First-principles data

Crystal & Space group & System & Theory & Remark & Result & expt. \\
\hline
Ag$_2$Pd$_3$Zn & P4/mmm, #123 & - & r²SCAN+rVV10 & - & average volume per atom 15.1 Å^3/atom & - \\
ordered In$_{0.25}$Ga$_{0.75}$N & Pmm2, #25 & under 8 GPa pressure & PBEsol & - & average volume per atom 11.8 Å^3/atom & - \\
monoclinic indium orthoniobate & - & under 4 GPa pressure & CHGNet 0.3.0 (machine-learned potential) & without LO-TO splitting & highest phonon wavenumber at q = 0 (without LO–TO splitting) 730 cm⁻¹ & InNbO4 (P2/c) at ambient pressure: highest zone-centre phonon 817 cm⁻¹ (powder, Raman spectroscopy) \\
ordered W$_3$Ge$_{0.5}$Si$_{0.5}$ & Pm-3, #200 & - & r²SCAN & - & ΔE$_f$ 0.06 eV per atom & - \\
Mo2Cr3Fe & R-3m & -1.5% uniaxial strain along [11-20] & OFR2 & - & average volume per atom 12.3 Å^3/atom & - \\
ordered PtS$_{1.5}$Te$_{0.5}$ & P3m1, #156 & -1.5% (0001) biaxial strain & rVV10 & - & density of states N(E) averaged over approximately E$_F$ ± 0.2 eV 0.211 states/eV per atom; ΔE vs. the undeformed cell 4.397 meV/atom; mean biaxial stress (tension positive) -2.218 GPa & - \\
RbKBr2F2 & Cmcm & -1.5% biaxial strain in the (100) plane & MS2 & - & theoretical lowest direct bandgap 2.905 eV & - \\
ZnAlAsO & Pca2$_1$, #29 & - & HSE06 & - & theoretical electronic band gap 1.45 eV & - \\
Cs$_2$RbRhCl$_6$ & Fm-3m, #225 & - & PBEsol & - & bulk modulus B$_0$ 21 GPa & - \\
Zn$_2$Ge$_2$P$_2$SbAs & P1, #1 & +0.8% (001) biaxial strain & PBEsol & - & average volume per atom 22.4 Å^3/atom & - \\
F1 H2 K2 Rb1 & I4/mmm & - & optB88-vdW & - & ΔE$_f$ -1.19 eV per atom & - \\
TaNbRu$_4$Pt$_2$ & I4/mmm, #139 & - & r²SCAN+rVV10 & - & ΔE$_f$ -0.47 eV per atom & - \\